Simulation summary

With RPBE+D3, we obtain for MgCu4Sn [F-43m] (at 8 GPa) a volume of 13 Å³ per atom.

With DFT-PBEsol, we obtain for NaLaSn2O6 [Imm2] a volume of 13 Å³ per atom.

With Buckingham (force field), we obtain for anatase TiO2 [I41/amd] (at 12 GPa) a volume of 11 Å³ per atom. When TiO2 (I41/amd) at ambient pressure is measured, the volume is 11.35 Å³/atom (298 K, diffraction).

Calculations on ordered InSe0.75S0.25 [R3m] (under 1 GPa pressure) with PBE+D3(BJ) yield a volume of 28 Å³ per atom.

Calculations on SC16 AlAs with DFT-r2SCAN yield a volume of 21 Å³ per atom. In experiments on AlAs (F-43m), the volume is 22.67 Å³/atom (diffraction).

Calculations on L11 CuNi [R-3m] with DFT-PBEsol yield a volume of 11 Å³ per atom.

Calculations on HfV3Si8 [Amm2] (+1.5% uniaxial strain along [001]) with DFT-PBEsol yield a volume of 14 Å³ per atom.

Calculations on Suzuki-type Na6CdCl8 with DFT-PBEsol yield a volume of 23 Å³ per atom.

With PET-MAD-S 1.6 (machine-learned potential), we obtain for GeScGaS4 [I-4m2] a volume of 20 Å³ per atom.

Calculations on GaAlB2N4 [Cm] (-3% uniaxial strain along [001]) with MACE-MPA-0 (machine-learned potential) yield a volume of 8 Å³ per atom.

Calculations on SmMn2Si2 [I4/mmm] with MACE-MPA-0 (machine-learned potential) yield a volume of 16 Å³ per atom.

With PET-OMAD-S (machine-learned potential), we obtain for Hg3S2Se [P3m1] a volume of 26 Å³ per atom.

With DFT-PBE, we obtain for Cd4Zn2Se3Te3 [Cm] (-3.6% uniaxial strain along [010]) a volume of 30 Å³ per atom.

With PET-OMAD-S (machine-learned potential), we obtain for ordered Zn0.5Cd0.5O [Cm] (+2% equibiaxial strain in (010)) a volume of 14 Å³ per atom.

With DFT-r2SCAN, we obtain for Si3Ge2Sn [Imm2] a volume of 23 Å³ per atom.

With rigid-ion Morse (force field), we obtain for alpha-quartz SiO2 [P3221] a volume of 13 Å³ per atom. Experimentally, it has a volume of 12.56 Å³/atom (298 K, diffraction).

Calculations on Ga2Al3N2As3 [Cm] with DFT-PBEsol yield a volume of 17 Å³ per atom.

With DFT-PBEsol, we obtain for Bi5Sb3S12 [Pm] a volume of 24 Å³ per atom.

With DFT-PBEsol, we obtain for AlB3P4 [P-43m] a volume of 14 Å³ per atom.

With DFT-PBEsol, we obtain for fcc Pd (under 1.5 GPa pressure) a volume of 15 Å³ per atom. Experimentally, Pd (Fm-3m) at ambient pressure has a volume of 14.75 Å³/atom (diffraction).

Calculations on CoNiAl2 [Pmm2] (ε_[001] = -0.5%, uniaxial) with DFT-PBE yield a volume of 12 Å³ per atom.

Calculations on Ti2Ga [P63/mmc] (under 7.5 GPa pressure) with DFT-PBEsol yield a volume of 15 Å³ per atom. Experiment gives Ti2Ga (P63/mmc) at ambient pressure a volume of 16.15 Å³/atom (diffraction).

With vdW-DF-C09, we obtain for alpha-TiNBr [Pmmn] (ε_[001] = -1.5%, uniaxial) a volume of 17 Å³ per atom. In the lab, unstrained TiNBr (Pmmn) shows a volume of 18.26 Å³/atom (diffraction).

With SevenNet-l3i5 (machine-learned potential), we obtain for Sc2AlN3 [P-3m1] a volume of 10 Å³ per atom.